DFT results

Hf5N6Zr (C2/m) | r²SCAN | average Bader volume of Hf 11.1 Å^3 | average Bader volume of Zr 11.8 Å^3 | average Bader volume of N 12.2 Å^3
KBaCrO4 (Pnma) | r2SCAN+U | NV (300 K) 9e+19 per cm³ | VB1–VB2 splitting in the spin channel of the VBM 0.00 eV | absolute VBM↑–VBM↓ separation 2.52 eV
Ba2STe (R-3m) | r2SCAN+rVV10 | Bader partial charge averaged over Ba sites 1.43 e | Bader partial charge averaged over Te sites -1.39 e | Bader partial charge averaged over S sites -1.48 e
Tb3NS3 (Pnma) | r²SCAN (remark: 4f levels left out) | distance to the convex hull 3 meV/atom | density ρ 6.56 g cm⁻³
F6K2MgZn (P4/mmm) | r²SCAN | average Bader volume of K 17.2 Å^3 | average Bader volume of Mg 4.4 Å^3 | average Bader volume of Zn 8.3 Å^3 | average Bader volume of F 13.7 Å^3
Br2I2Na2Sr (C2/m) | r2SCAN with spin–orbit coupling | electronic band gap at the r2SCAN+SOC level 3.69 eV
In2NiYb (Cmcm) | r²SCAN | absorptive part ε2 of the interband dielectric function averaged from 800 to 2500 nm 36
Pd2RhZr3 (Cmmm) | r²SCAN | E_f -0.66 eV atom⁻¹
tin telluride (Cmcm) | r2SCAN+rVV10 | Pugh ratio (K/G) 1.60 | longitudinal sound velocity 2.94 km s⁻¹ | transverse speed of sound 1.72 km s⁻¹ | average sound speed v_avg 1.90 km s⁻¹ | Debye temperature (ΘD) 179 K | minimum lattice contribution to the thermal conductivity 0.35 W/m·K [experiment: SnTe (Fm-3m): longitudinal speed of sound = 3005 m/s, transverse speed of sound = 1838 m/s, mean speed of sound = 2.066 km/s (polycrystal, 295 K, ultrasonic pulse-echo); SnTe (cubic, Fm-3m): Debye temperature = 132 K]
F6LiPuRb2 (Fm-3m) | r2SCAN+U | net spin moment 0.50 μ_B/atom
S8TiV3 (P6_3mc) | r²SCAN | Bader partial charge averaged over Ti sites 1.84 e | Bader partial charge averaged over V sites 1.60 e | Bader partial charge averaged over S sites -0.83 e
BaSrFe4O8 (Imm2) | HSE | computed smallest direct gap 4.60 eV